Within PET-OMat-S (machine-learned potential), Sc$_3$BePS$_4$ (P$\bar{4}$3m) is found to have a volume of 19.9 Å³ per atom.
Within PET-OMat-S+D3(BJ) (machine-learned potential), Sr2BiAsO6 (I4/m) (-1.5% biaxial strain in the (001) plane) is found to have a volume of 13.5 Å³ per atom.
Within PET-OMat-S (machine-learned potential), YPdC2 (Amm2) is found to have a volume of 13.8 Å³ per atom.
Within DFT-LDA, BiSb$_3$Te$_6$ (R3m) (-1.5% biaxial strain in the (0001) plane) is found to have a volume of 31.4 Å³ per atom.
Within SevenNet-l3i5+D3(BJ) (machine-learned potential), Ba2SnTiO6 (Pmm2) is found to have a volume of 13.7 Å³ per atom.
Within PBE+D3(BJ), SnVSe$_4$ (P$\bar{3}$m1) (-2% uniaxial strain along [11-20]) is found to have a volume of 22.2 Å³ per atom.
AlGa$_4$N$_5$ (R3m) was studied in optB88-vdW, where its volume equals 11.6 Å³ per atom.
Within PBEsol+D3, GeSi$_4$C$_5$ (R3m) is found to have a volume of 10.7 Å³ per atom.
Within PBE+D3, Mg$_2$AsCl (R3m) (-1.5% biaxial strain in the (0001) plane) is found to have a volume of 25.8 Å³ per atom.
Within GFN1-xTB (tight binding), SnSiGe$_2$ (Pm) is found to have a volume of 25.2 Å³ per atom.
tetragonal HfO$_2$ was studied in DFT-LDA, where its volume equals 10.5 Å³ per atom. Experiment gives HfO2 (P21/c) a volume of 11.53 Å³/atom (diffraction).
Al$_2$FeLa$_3$O$_9$ (P4/mmm) (-2% biaxial strain in the (001) plane) was studied in DFT (PBEsol), where its volume equals 10.5 Å³ per atom.